Crystal	Symmetry	System	Functional	Remark	Result	experiment
ordered Mg0.5Cd0.25Zn0.25O	No. 156	under biaxial strain of +3.6% in the (11-20) plane, other dimensions fixed	DFT-PBEsol	-	theoretical VBM–CBM gap 0.65 eV	-
LaPt5	No. 191	+5.4% [1-100]/[11-20] shear strain	DFT-PBE	-	strain energy per atom 10.86 meV per atom; shear stress component 3.413 GPa	-
Fe6CoPt	P4/mmm	+1.6% biaxial strain in the (100) plane, other dimensions held	EAM (force field)	-	strain energy per atom 8.437 meV per atom; mean biaxial stress (tension positive) 7.020 GPa	-
AgCuSe	Cmcm	-	PBEsol0	doubtful	theoretical VBM–CBM gap 1.28 eV	-
bromellite (BeO)	-	-0.8% strain applied along the [0001] axis	PBEsol+D3(BJ)	-	theoretical VBM–CBM gap 7.62 eV	unstrained BeO (wurtzite, P63mc): band gap = 10.6 eV
PtPd3SiGe3	No. 6	under biaxial strain of +2% in the (001) plane, other dimensions fixed	DFT-PBE	-	average DOS within approximately ±0.2 eV of the Fermi level 0.277 states/eV per atom; strain energy per atom 11.18 meV per atom; mean biaxial stress (tension positive) 5.202 GPa	-
fct FePt	-	+0.5% (001) biaxial strain	DFT-PBE	-	volume 14.1 Å³ per atom	unstrained FePt (P4/mmm): volume = 13.70 Å³/atom (diffraction)
Cd2ZnTe3	No. 119	P = 2 GPa	HSE06@PBE	-	theoretical VBM–CBM gap 1.78 eV	-